Calculated properties

Compound  Space group  System  Theory  Curie temperature from exchange parameters fitted to energies of magnetic configurations [K]  measured
monoclinic Co₃F₈  No. 12  transition: Curie  r2SCAN+U fit to orders, Monte Carlo  148  -
CoMnF6  R-3  -  r2SCAN+U fit to orders, Monte Carlo  24  -
Ra3Mn4O9  P-6m2  transition: Curie  r2SCAN+U fit to orders, Monte Carlo  99  -
hexagonal Fe₂Tl₃Cl₉  No. 186  transition: Curie  r2SCAN+U+rVV10 fit to orders, Monte Carlo  108  -
tetragonal cobalt manganite  No. 88  transition: Curie  r2SCAN+U fit to orders, Monte Carlo  131  CoMn2O4 (I41/amd): Curie temperature 105 K (quenched from 1250 C)
trigonal manganese(II) bromide  No. 162  transition: Curie  r2SCAN+U+rVV10 fit to orders, Monte Carlo  94  -
tetragonal Fe₉Co₃O₁₆  No. 115  transition: Curie  r2SCAN+U fit to orders, Monte Carlo  322  Co0.75Fe2.25O4 (alloy, spinel, Fd-3m): Curie temperature 530 °C
monoclinic Co₂Rb₃O₅  No. 6  transition: Curie  r2SCAN+U fit to orders, Monte Carlo  353  -
ilmenite-type MnNiO₃  -  transition: Curie  r2SCAN+U fit to orders, Monte Carlo  243  Curie temperature 437 K
perovskite YTiO3  Pnma  transition: Curie  r2SCAN+U fit to orders, Monte Carlo  55  Curie temperature 30 K (GdFeO3 type, approximate)
monoclinic CrNaCl₃  No. 9  transition: Curie  PBE+U fit to orders, Monte Carlo  71  -
Mn2O3  Cc  transition: Curie  r2SCAN+U fit to orders, Monte Carlo  176  Mn2O3 (γ, tetragonal spinel-like, I41/amd): Curie temperature 39 K
orthorhombic CrRb₂Br₂Cl₂  No. 64  -  r2SCAN+rVV10 fit to orders, Monte Carlo  199  -
rhombohedral CrFeO₃  No. 148  transition: Curie  r2SCAN+rVV10 fit to orders, Monte Carlo  590  -
monoclinic vanadium dioxide  No. 14  transition: Curie  r2SCAN+U fit to orders, Monte Carlo  138  -
rhombohedral bismuth manganite  No. 148  transition: Curie  r2SCAN+U fit to orders, Monte Carlo  403  BiMnO3 (phase not stated): Curie temperature 100 K